{"formula": "CoAg", "sg": "P-6m2, #187", "xc": "PBE+D2", "computed band gap E_g [eV]": 0.00}
{"formula": "CdMgZn2Se2S2", "sg": "P3m1, #156", "case": "2/2 superlattice", "xc": "PBE0@PBE", "computed band gap E_g [eV]": 3.19}
{"formula": "CdZnSSe", "sg": "P3m1", "xc": "HSE06@PBE", "computed band gap E_g [eV]": 2.11, "experimental value": "Cd0.5Zn0.5S0.5Se0.5 (wurtzite, P63mc): band gap 2.45 eV (film, 300 K, optical transmission)"}
{"formula": "TaNbAsP", "sg": "Imm2, #44", "xc": "PW91", "computed band gap E_g [eV]": 0.00}
{"formula": "SrPbPI", "case": "2D sheet, double layer, interlayer rotation 180°, Pb at the P top site", "xc": "rev-vdW-DF2", "computed band gap E_g [eV]": 0.00}
{"formula": "InSe", "case": "sheet, two layers, turned 180°, Se over Se", "xc": "PBE+D3(BJ)", "computed band gap E_g [eV]": 1.22}
{"formula": "ZnSnO2", "sg": "P4mm, #99", "case": "1/1 superlattice", "xc": "HSE06", "computed band gap E_g [eV]": 2.26}
{"formula": "CuPt-ordered InAlP2", "sg": "R3m, #160", "xc": "PBEsol0", "computed band gap E_g [eV]": 2.66, "experimental value": "Al0.5In0.5P (alloy, F-43m): smallest direct gap 2.69 eV (film, 5 K)"}
{"formula": "WTe2 (tungsten(IV) telluride)", "case": "2D sheet, parallel-stacked bilayer, Te on top of Te", "xc": "SCAN", "computed band gap E_g [eV]": 1.18}
{"formula": "ZrAsBr", "case": "2D sheet, two monolayers in the same orientation, arsenic above bromine", "xc": "HSE06@PBE", "computed band gap E_g [eV]": 1.79}
{"formula": "TiMoSe2S2", "sg": "P-6m2", "case": "2 + 2 superlattice", "xc": "GFN1-xTB (tight binding)", "remark": "doubtful: it relaxed to a cell whose proportions differ from the given one's by over 8%", "computed band gap E_g [eV]": 0.17}
{"formula": "SbBiSeTe2", "case": "sheet, two layers, parallel, Te over Se", "xc": "r2SCAN+rVV10", "computed band gap E_g [eV]": 0.66}
{"formula": "BaSrZn2N2F2", "sg": "P4mm, #99", "case": "1/1 superlattice", "xc": "PBE", "computed band gap E_g [eV]": 1.30}
{"formula": "CoNiSi2Ge2", "sg": "R-3m", "case": "4 + 4 superlattice", "xc": "r²SCAN", "computed band gap E_g [eV]": 0.00}
{"formula": "WS2 (tungsten(IV) sulfide)", "case": "2D sheet, bilayer, 180° twist, S on top of S", "xc": "revPBE", "computed band gap E_g [eV]": 1.69}
{"formula": "MgCdZn2S3Te", "sg": "Pmm2, #25", "case": "1/1 superlattice", "xc": "HSE06@PBE", "remark": "doubtful: differences from other cells or methods may come from unequal k-meshes, smearings or other settings", "computed band gap E_g [eV]": 1.34}
{"formula": "PtS2 (platinum disulphide)", "case": "2D sheet", "xc": "PBE", "computed band gap E_g [eV]": 1.79}
{"formula": "WO3 (tungstia)", "sg": "Pm-3m, #221", "xc": "HSE06@PBE", "computed band gap E_g [eV]": 2.17, "experimental value": "WO3 (P21/c): band gap 2.6 eV (n-type)"}
{"formula": "GaSe (gallium monoselenide)", "case": "2D sheet, double layer, 180° relative rotation, Se facing a hollow of the other layer", "xc": "HSE06", "computed band gap E_g [eV]": 2.46}
{"formula": "SnS2 (stannic sulfide)", "case": "2D sheet, bilayer, 180° twist, S on top of S", "xc": "HSE06", "computed band gap E_g [eV]": 2.30}
{"formula": "CaPbSn2F4I4", "sg": "P4mm, #99", "case": "1/1 superlattice", "xc": "PBE0@PBE", "computed band gap E_g [eV]": 3.27}
{"formula": "hcp elemental magnesium", "xc": "PBEsol", "computed band gap E_g [eV]": 0.00, "experimental value": "band gap 0 eV (hex, a metal, no gap)"}
{"formula": "Pb2CSn", "sg": "P63mc, #186", "xc": "PBE", "computed band gap E_g [eV]": 0.00}
{"formula": "BaNi2AsP", "sg": "Cmmm, #65", "case": "1/1 superlattice", "xc": "revPBE", "computed band gap E_g [eV]": 0.00}